First-principles data

formula & space group & system & method & volume [Å³/atom] & observed \\
\hline
CuInO2 & R3m & -1.5% uniaxial strain along [11-20] & PET-OMAD-S (machine-learned potential) & 13 & unstrained CuInO2 (R-3m): volume 13.60 Å³/atom (diffraction) \\
CdMgSSe & P3m1, trigonal & (11-20) biaxial strain, ε = +1.5% & PBE & 27 & - \\
ScGe2SbTe5 & P3m1, trigonal & (10-10) biaxial strain, ε = +1% & rev-vdW-DF2 & 30 & - \\
TaNb4CrN6 & P3m1, trigonal & uniaxially strained by +0.8% along [11-20] & PBEsol & 10 & - \\
Si3GeO8 & Cmmm & - & PBE & 8 & - \\
RbBaI3 & Pnma, orthorhombic & - & PET-OMAD-S+D3(BJ) (machine-learned potential) & 41 & - \\
W3NbC4 & P4/mmm, tetragonal & - & MACE-MPA-0 (machine-learned potential) & 11 & - \\
KLuAg8Sb4 & C2/m, monoclinic & at a pressure of 1.5 GPa & PET-OMAD-S (machine-learned potential) & 21 & - \\
CdI2-type HfS2 & - & - & PBE+D3(BJ) & 22 & - \\
ordered W0.625Mo0.375 & R32, rhombohedral & - & r²SCAN & 16 & - \\
Ti2PdRuSi4 & Pm, monoclinic & at a pressure of 3 GPa & PET-OMAD-S (machine-learned potential) & 14 & - \\
ZrCo2 & Fd-3m, cubic & - & r²SCAN & 13 & volume 13.89 Å³/atom (diffraction) \\
fluorite-type CoSi2 & Fm-3m & - & revPBE & 13 & volume 12.87 Å³/atom (diffraction) \\
ordered Ga0.2Al0.8As & Imm2, orthorhombic & - & PBEsol & 23 & - \\
Cs3Bi & Fm-3m, cubic & at a pressure of 2 GPa & rSCAN & 45 & - \\
Ru2IrNiSi8 & P2/m, monoclinic & (001) biaxial strain, ε = -0.5% & r²SCAN & 14 & - \\